DFT results

Measurements on BN (hexagonal (h-BN), P63/mmc) find a smallest direct gap of 6.45 eV (film, doped, 300 K, photocurrent excitation spectroscopy). GW (G₀W₀@PBE) gives wurtzite boron nitride (uniaxial strain ∥ [1-100]: +2%) a calculated minimum direct band gap of 10.01 eV.
r2SCAN gives Pb2HfTiO6 (space group I4/m) a calculated minimum direct band gap of 2.686 eV.
PBE predicts that Hf3Pd2Si3 (space group No. 63) has an enthalpy of formation of -0.88 eV per atom.
PET-OMat-S (machine-learned potential) predicts that WNi (space group No. 123) ((001) in-plane biaxial strain of -1.2%) has a volume per atom of 13.3 Å3/atom.
EDIP (force field) predicts that 14H-silicon carbide ((10-10) in-plane biaxial strain of -0.75%) has an energy difference ΔE with respect to the unstrained lattice of 1.804 meV atom⁻¹ and a mean in-plane stress (negative in compression) of -3.749 GPa.
PBEsol predicts that Ir7Pt (space group No. 65) ((010) in-plane biaxial strain of +1.2%) has a volume per atom of 14.4 Å3/atom.
PBE gives RuCoNi2Si8 (space group P2/m) (remark: doubtful: it includes the strain energy of another functional's geometry) an enthalpy of formation of -0.31 eV per atom.
PET-OMat-S (machine-learned potential) predicts that Ga3PSb2 (space group No. 44) has a shear modulus (VRH average) of 33.12 GPa, an isotropic Young's modulus in the Voigt–Reuss–Hill (VRH) scheme of 81.80 GPa, a Hill-averaged Poisson ratio of 0.235, a Vickers hardness (empirical model) of 5.000 GPa, a vL (polycrystal) of 4.363 km/s and a speed of sound (shear waves, polycrystal) of 2.568 km/s.
LDA gives Pb2ZrSnO6 (space group No. 123) (under 16 GPa) an effective mass of electrons of 0.25 m_e.
PBE+D3 predicts that GeSiO4 (space group No. 4) ((100) in-plane biaxial strain of -3.6%) has an effective mass of electrons of 0.57 m_e.
PBEsol gives Ti3NiSi4 (space group Pm) a unit-cell parameter a of 4.941 Å, a lattice parameter b of 3.873 Å, a lattice constant c of 5.899 Å, a crystallographic density Dx of 4.752 g cm⁻³, a ⟨dNN⟩ of 2.428 Å and an angle β between the conventional lattice vectors a and c of 103.1 deg.
r2SCAN+D3(BJ) predicts that W2Nb2Se7Te (space group Pm) has a density of states N(E) averaged over approximately EF ± 0.4 eV of 0.414 states/eV per atom.
In the lab, TaC (Fm-3m) shows a volume of 11.04 Å³/atom (diffraction). LDA gives tantalum monocarbide (space group No. 216) a volume per atom of 13.5 Å3/atom.
optB88-vdW gives ZrSi (space group Cmmm) a density of states N(E) averaged over approximately EF ± 0.2 eV of 0.449 states/eV per atom and a Fermi-surface average of vF of 4.448 10⁵ m/s.
LDA predicts that MoFeGa2Ge2 (space group P-4m2) has an enthalpy of formation of -0.08 eV per atom.
WC predicts that Mg6CdZnSe8 (space group No. 65) has a calculated energy band gap of 0.29 eV.
r2SCAN predicts that an isolated sheet of indium monoselenide has a CBM depth below vacuum of 4.28 eV.
PET-OMat-S+D3(BJ) (machine-learned potential) gives Ga2TeSe (space group No. 187) ((0001) in-plane biaxial strain of +2.4%) a volume per atom of 28.0 Å3/atom.
PBEsol predicts that CuAu-type GaInP2 ((001) in-plane biaxial strain of +1.6%) has an energy difference ΔE with respect to the unstrained lattice of 3.682 meV atom⁻¹ and a mean in-plane stress (negative in compression) of 1.658 GPa.
PBE+U gives Mg4InFeO7 (space group No. 194) a magnetic moment of 0.39 μB/atom.
When TaRu (P4/mmm) is measured, the volume is 15.37 Å³/atom (diffraction). PW91 gives TaRu (space group No. 166) a volume per atom of 16.4 Å3/atom.
PET-OMat-S (machine-learned potential) predicts that Pt2GeSi (space group No. 4) has a minimum optical phonon frequency ω_min at the Γ point (imaginary modes negative) of 38.74 1/cm.
Experiment gives HfO2 (Pbca) a volume of 11.04 Å³/atom (diffraction). PET-OMAD-S+D3(BJ) (machine-learned potential) gives hafnia (space group No. 61) a volume per atom of 12.7 Å3/atom.
MACE-MPA-0 (machine-learned potential) gives Ge2HfTiO6 (space group No. 123) an enthalpy of formation of -2.19 eV per atom.